DFT results

## Rh2Cu2Zn3(0001) [R-3m], 12.0 Å thick film
PBEsol results
theoretical electronic band gap: 0.00 eV

## Ac4O4BrCl3 [I4mm]
HSE06 results
theoretical electronic band gap: 5.77 eV

## KNa4I5(100) [Immm], 9.2 Å thick film
HSE12 results
theoretical electronic band gap: 4.51 eV

## tetragonal CaTiO3 [I4/mcm]
r²SCAN results
theoretical electronic band gap: 2.74 eV
experiment: CaTiO3 (Pnma): band gap = 3.3 eV (powder, diffuse reflectance)